Calculated properties

Within MACE-MPA-0 (machine-learned potential), tetragonal intermetallic CoPt [P4/mmm, No. 123] (on the lattice of RuPt) (remark: without LO-TO splitting) is found to have a maximum zone-center phonon frequency (no LO-TO splitting) of 146 cm⁻¹.
BaSrRu2O6 [Imm2] (-0.75% uniaxial strain along [001]) was studied in PBEsol, where its net spin moment equals 0.33 μ_B/atom.
monoclinic titanium telluride (Ti5Te8) [C2/m, No. 12] was studied in MACE-MPA-0 (machine-learned potential), where its mean atomic volume equals 26.2 Å^3/atom.
Within PET-OMat-S (machine-learned potential), tetragonal Br1 Co1 La1 Nb2 O7 [P4/mmm, No. 123] (-0.75% biaxial strain in the (001) plane) is found to have a ΔE vs. the undeformed cell of 1.048 meV atom⁻¹ and an average in-plane normal stress (+ tensile, − compressive) of -1.439 GPa.
tetragonal intermetallic CaLiGa3 [I-4m2, No. 119] (-3% uniaxial strain along [100]) was studied in PBEsol, where its mean density of states in a window of roughly ±0.2 eV centred on E_F equals 0.362 states/eV per atom, its ΔE vs. the undeformed cell equals 3.781 meV atom⁻¹ and its stress along the uniaxial loading direction (positive for tension) equals -1.939 GPa.
Within PBEsol, tetragonal rubidium zinc arsenide (RbZn4As3) [P4/mmm, No. 123] (+0.5% biaxial strain in the (001) plane) is found to have a lattice strain perpendicular to the (001) planes of -0.457 %.
Within SOGGA11, Ba4AgAu2Bi [R-3m] (remark: doubtful: it includes the strain energy of another functional's geometry) is found to have an E_form of -0.57 eV per atom.
Within LAK, monoclinic As1 Ga1 In1 P1 [Cm, No. 8] (+3% uniaxial strain along [001]) is found to have a calculated E_g of 0.74 eV.
Within WC, monoclinic Cr2 Cu2 S5 Sr2 Te1 [Pm, No. 6] (on the lattice of Ba2Cu2Cr2TeS5) is found to have a largest single-site spin moment (m_max) of 3.247 μ_B.
Within MS1, trigonal C1 N1 Nb2 Zr2 [P3m1, No. 156] is found to have a mean atomic volume of 15.1 Å^3/atom.
Within optB86b-vdW, trigonal intermetallic Co4Pd3Ni3 [P3m1, No. 156] is found to have a mean density of states in a window of roughly ±0.2 eV centred on E_F of 1.173 states/eV per atom, a spin polarisation of the electronic states near the Fermi level of -68.62 % and a largest single-site spin moment (m_max) of 1.816 μ_B.
HfPd2In [P4/mmm] was studied in MS-PBEl, where its mean density of states in a window of roughly ±0.2 eV centred on E_F equals 0.478 states/eV per atom and its avg. Fermi velocity v_F equals 4.350 10⁵ m/s.
triclinic C6H4S4 [P-1, No. 2] (at 3 GPa) was studied in MVS, where its m_h* (harmonic average over directions) equals 1.815 m_e.
Within BEEF-vdW, Sc2MnCuSi4 [Amm2] (+2.4% biaxial strain in the (001) plane) is found to have a mean atomic volume of 15.1 Å^3/atom.
monoclinic S1 Se3 Sn1 Ti1 [Cm, No. 8] (-1% biaxial strain in the (100) plane) was studied in r2SCAN+D3(BJ), where its mean density of states in a window of roughly ±0.2 eV centred on E_F equals 0.214 states/eV per atom, its ΔE vs. the undeformed cell equals 1.741 meV atom⁻¹ and its average in-plane normal stress (+ tensile, − compressive) equals -1.239 GPa.
Within PBEsol, perovskite potassium nickel trifluoride (+1.5% biaxial strain in the (001) plane) is found to have an electron effective mass m* of 2.28 m_e.
Within PBEsol, Co3Ni5 [P4/mmm] is found to have a calculated density of 9.408 g/cm^3, an average nearest-neighbor distance ⟨d_NN⟩ of 2.435 Å, a unit-cell parameter a of 2.436 Å, a lattice parameter c of 13.98 Å and an average distance from the Ni site to its 12 nearest neighbors of 2.451 Å.
tetragonal silver copper yttrium telluride (Ag3CuY4Te8) [P-4, No. 81] (on the lattice of Ag3CuIn4Te8) was studied in HSE06, where its calculated direct band gap equals 2.349 eV.
rhombohedral strontium chromium fluoride (SrCrF6) [R-3m, No. 166] was studied in optB88-vdW+U, where its net spin moment equals 0.25 μ_B/atom.
FeTi2S4 [Fd-3m] was studied in SevenNet-l3i5 (machine-learned potential) (remark: not the ground state), where its B_0 equals 99 GPa.
orthorhombic B2 S4 Sr1 [Cccm, No. 66] was studied in r²SCAN, where its mean atomic volume equals 19.6 Å^3/atom. In the lab, B2 S4 Sr1 (R-3) shows a volume of 21.93 Å³/atom (diffraction).
Within rev-vdW-DF2, trigonal Ge1 S3 Sn1 [P-31m, No. 162] is found to have an E_form of -0.41 eV per atom.
Within r²SCAN, PuIr3B2 [P6/mmm] (+2.4% biaxial strain in the (0001) plane, other dimensions held) (remark: doubtful; without LO-TO splitting) is found to have a maximum zone-center phonon frequency (no LO-TO splitting) of 628 cm⁻¹.
Within rev-vdW-DF2, triclinic C6H12N2PdS4 [P-1, No. 2] (at 3 GPa) is found to have a m_h* (harmonic average over directions) of 2.217 m_e.